Simulation summary

MACE-MPA-0 (machine-learned potential) run on Hf4MgN5 in I4/m, no. 87 finished: lowest optical phonon at the zone centre (negative if imaginary) = 88.58 cm⁻¹
r²SCAN run on WCo5Pd2 in Fmmm finished: density of states within about 0.2 eV of the Fermi level = 1.106 states/eV per atom, spin polarisation near the Fermi level = -53.44 %, largest spin moment on one atom = 1.677 μB
r²SCAN run on Ni4VSi5 in P3m1, no. 156 finished: formation energy = -0.3 eV/atom
HISS run on Pu (plutonium) in Fddd, no. 70, biaxially strained by +1.2% in the (010) plane (remark: doubtful: it relaxed to a cell whose proportions differ from the given one's by over 8%) finished: volume = 17 Å³/atom [lab value: unstrained Pu (P21/m): volume = 20.03 Å³/atom (diffraction)]
r²SCAN run on Ta3Sn in Pm-3n finished: volume = 19 Å³/atom [lab value: volume = 18.36 Å³/atom (diffraction)]
HSE run on LaBiO3 in P-3m1, on the lattice of YBiO3 finished: calculated band gap = 3.6 eV
r²SCAN0 run on SnBa2Te3 in P-3m1, no. 164 finished: calculated smallest direct gap = 2.788 eV
PET-OMat-S (machine-learned potential) run on BiNiRhSrSb in P4/nmm, no. 129 finished: volume = 23 Å³/atom
r²SCAN run on PdNi6Cu3Sn2 in P-3m1 finished: calculated band gap = 0.0 eV
r²SCAN run on Ta2Ba4O9 in P63/m, no. 176, uniaxially strained by +1.2% along [1-100] finished: volume = 18 Å³/atom [lab value: unstrained Ta2Ba4O9 (P63/m): volume = 17.83 Å³/atom (diffraction)]
GGA-PBEsol run on AlZn4Zr5 in P4/mmm, no. 123 finished: density of states within about 0.2 eV of the Fermi level = 0.674 states/eV per atom
rVV10 run on CdI2-type silicon(IV) sulfide finished: elastic constant C33 = 37.94 GPa, elastic constant C44 = 9.61 GPa, Poisson's ratio (Hill average) = 0.234
PET-OMat-S+D3(BJ) (machine-learned potential) run on Ag3AsS4 (silver tetrathioarsenate) in Pmn21, no. 31, under 1 GPa finished: volume = 21 Å³/atom [lab value: Ag3AsS4 (Pmn21) at ambient pressure: volume = 22.33 Å³/atom (diffraction)]
r²SCAN run on CdHgSeTe in P-4m2, no. 115 finished: volume = 32 Å³/atom
N12 run on W2TaGe in Ama2, no. 40 finished: formation energy = -0.1 eV/atom
r²SCAN run on Ga4B2As5Sb in P3m1, no. 156 finished: bulk modulus = 79 GPa
rVV10 run on C18H10Cl2O2S2 in P-1, no. 2, under 2 GPa (remark: doubtful) finished: electron effective mass = 4.50 m_e
r²SCAN run on W5Mo4 in P-3m1, no. 164, keeping the Ta4W5 lattice finished: density of states within about 0.2 eV of the Fermi level = 0.498 states/eV per atom, shear modulus (Hill average) = 118.6 GPa, Young's modulus (Hill average) = 304.6 GPa, elastic constant C11 = 387.0 GPa, elastic constant C12 = 152.1 GPa, elastic constant C13 = 165.9 GPa
PBEsol+SOC run on Co2In3 in P-3m1 finished: magnetic moment = 0.1 μB/atom
r²SCAN run on Mo5TiGe2 in P-4m2, no. 115 finished: formation energy = -0.3 eV/atom
HSE run on Sn4Cu2Ag in C2/m, no. 12 finished: calculated band gap = 0.0 eV
SevenNet-0 (machine-learned potential) run on MgB2SiN4 in I-42m, no. 121 finished: lowest optical phonon at the zone centre (negative if imaginary) = 317.1 cm⁻¹
HSE run on AlLiAgSc in F-43m, no. 216 finished: volume = 17 Å³/atom
GFN1-xTB (tight binding) run on ZrCo2NiSi5 in P3m1 finished: volume = 15 Å³/atom
r²SCAN run on GaHg2CuSe3S in Cm, no. 8 (remark: doubtful: the gap is so narrow that the bands may be crossed or inverted) finished: calculated band gap = 0.0 eV
HSE run on CoAuMnGe in F-43m, no. 216 (remark: without LO-TO splitting) finished: highest zone-center phonon = 200 cm-1
GGA-PBEsol run on VPt3 in Pmmn finished: volume = 14 Å³/atom [lab value: VPt3 (Pm-3m): volume = 14.59 Å³/atom (diffraction)]
HSEsol run on AlFe2ScO6 in P4/mmm, no. 123 finished: largest spin moment on one atom = 3.890 μB
r²SCAN run on CrBi2CoO6 in P-1, no. 2 finished: largest spin moment on one atom = 2.970 μB
r²SCAN run on Al2TaTi3N2 in P-6m2, no. 187 finished: volume = 13 Å³/atom
rev-vdW-DF2 run on Mo3NbSSe7 in Pm, no. 6 finished: density of states within about 0.4 eV of the Fermi level = 0.343 states/eV per atom
DFT-LDA run on Al4CoCdO8 in F-43m, no. 216, keeping the CoCuAl4O8 lattice finished: magnetic moment = 0.2 μB/atom